DFT results

tetragonal ZnPt₂Ni (P4/mmm) | r²SCAN (remark: doubtful: the cells may be in different spin or electronic states, so their differences needn't come from the stated change) | density of states N(E) averaged over approximately E_F ± 0.4 eV 0.889 states/eV per atom
tetragonal BiAl₃Te₂ (I4/mmm) | SCAN | density of states N(E) averaged over approximately E_F ± 0.4 eV 0.316 states/eV per atom
Fe6ScAlN (P4/mmm), 2 + 2 superlattice | GGA-PBEsol | ρ 6.964 g/cc | average nearest-neighbor distance 2.183 Å | unit-cell edge length a 3.746 Å | length of lattice vector c 14.31 Å | average distance d_avg from Sc to the 12 nearest atoms 2.670 Å | average distance d_avg from Al to the 12 nearest atoms 2.555 Å
monoclinic AgCuCe₂O₂S₂ (P2₁/m), (2,2) superlattice | MACE-MPA-0 (machine-learned potential) | cell volume per atom 17.2 Å³/atom
V10PtRh (Pmmm), 1 + 1 superlattice | HSE | ΔH_f -0.35 eV per atom
orthorhombic PtW (Pmma) | DFT-LDA (remark: doubtful: it includes the strain energy of another functional's geometry) | ΔH_f -0.26 eV per atom
orthorhombic Pt₂FeCr (Pmm2) | GGA-PBEsol (remark: not the ground state; doubtful) | net magnetic moment μ 0.50 μ_B/atom
monoclinic In₂SeS (P2/m), (1,1) superlattice | HSE (remark: doubtful: it includes the strain energy of another functional's geometry) | ΔH_f -0.59 eV per atom
trigonal Al₃CuTiSc (P3m1), (1,1) superlattice | r²SCAN | density of states N(E) averaged over approximately E_F ± 0.4 eV 0.503 states/eV per atom
rock-salt potassium bromide | SCAN+rVV10 | cell volume per atom 34.9 Å³/atom [lab value: volume 35.69 Å³/atom (diffraction)]
tetragonal AuCuAgBr₄ (I4̄) | r²SCAN | ΔH_f -0.36 eV per atom
PbAt₂, sheet, bilayer, 0° twist, At over deeper-lying At | HISS+SOC | calculated minimum direct band gap 1.158 eV
tetragonal ZnAuPtPd (P4/mmm), (1,1) superlattice | PET-MAD-S 1.6 (machine-learned potential) | bulk modulus B_0 157 GPa
Y3ZnN (Pm-3m) | optB88-vdW | density of states N(E) averaged over approximately E_F ± 0.4 eV 0.807 states/eV per atom
cubic BiInAg₄ (F4̄3m) | r²SCAN | ρ 9.995 g/cc | average nearest-neighbor distance 2.967 Å | unit-cell edge length a 7.947 Å | average distance d_avg from In to the 16 nearest atoms 3.331 Å
lime (CaO) | rigid-ion Morse (force field) | longitudinal wave velocity of the polycrystalline aggregate 7.798 km s⁻¹ | polycrystalline transverse sound velocity 4.389 km s⁻¹ | θ_D from the mean sound velocity 609.0 K [lab value: longitudinal speed of sound 8.155 km/s (rock salt, 298 K, Hill average of single-crystal constants, ultrasonic pulse), transverse speed of sound 4.932 km/s (rock salt, 298 K, Hill average of single-crystal constants, ultrasonic pulse), Debye temperature 671 K (300 K, from elastic constants)]
tetragonal Pd₂YSiP (I4mm) | HSE | density of states N(E) averaged over approximately E_F ± 0.4 eV 0.279 states/eV per atom
orthorhombic CaBaO₄ (Cmmm), (1,1) superlattice | OFR2 | hole effective mass (harmonic mean over directions) 2.391 m_e
orthorhombic AlCo₂ZrY (Imm2) | r2SCAN+rVV10 (remark: doubtful: it includes the strain energy of another functional's geometry) | ΔH_f -0.30 eV per atom
rhombohedral MoTe₂F (R3̄m) | BLYP (remark: doubtful: it includes the strain energy of another functional's geometry) | ΔH_f -0.41 eV per atom
orthorhombic InNi₂Y (Pmma) | GGA-PBEsol | ΔH_f -0.49 eV per atom
HfAuIn (F-43m) | DFT-LDA | electron band mass 0.32 m_e
GaInSSe₂, sheet, 180°-twisted bilayer, Se-on-Ga stacking | r2SCAN+D3(BJ) (remark: doubtful: the k-mesh, or the interpolation on it, may be too coarse) | electron work function 4.00 eV
hexagonal BiAgSr (P6₃mc) | GGA-PBEsol | single-crystal elastic constant C44 30.38 GPa | ν_H 0.251 | longitudinal wave velocity of the polycrystalline aggregate 2.986 km s⁻¹ | polycrystalline transverse sound velocity 1.722 km s⁻¹ | θ_D from the mean sound velocity 186.9 K
monoclinic AuAgGeO₂ (C2/c) | r²SCAN | cell volume per atom 16.0 Å³/atom
CuPt-ordered AlGaAs2 (R3m) | r²SCAN | cell volume per atom 22.8 Å³/atom
tetragonal MoSnO₄ (I4₁md) | DFT-LDA | net magnetic moment μ 0.29 μ_B/atom
tetragonal In₃Zr (I4/mmm) | PET-OMat-S (machine-learned potential) | cell volume per atom 23.0 Å³/atom
trigonal ZnMgC (P3m1), (3,3) superlattice | evGW0@PBEsol | calculated VBM–CBM gap 0.94 eV
rhombohedral BiCs₂SbS₄ (R3m), (1,1) superlattice | RS-DDH (remark: doubtful: the k-mesh, or the interpolation on it, may be too coarse) | calculated VBM–CBM gap 1.53 eV
β-chromium heminitride (P3̄1m) | GGA-PBEsol | density of states N(E) averaged over approximately E_F ± 0.4 eV 1.046 states/eV per atom
B1 tantalum(IV) carbide | rev-vdW-DF2 | density of states N(E) averaged over approximately E_F ± 0.4 eV 0.309 states/eV per atom | Hill-averaged shear modulus G_H 230.6 GPa | isotropic Young's modulus in the Voigt–Reuss–Hill (VRH) scheme 562.8 GPa | single-crystal elastic constant C11 754.1 GPa | single-crystal elastic constant C12 126.0 GPa | single-crystal elastic constant C44 187.2 GPa [lab value: shear modulus 220 GPa (B1, 300 K), Young's modulus 550 GPa, C11 595 GPa (B1, single crystal, ultrasonics), C12 150 GPa (B1, single crystal, neutron data), C44 190 GPa (B1, single crystal, neutron data)]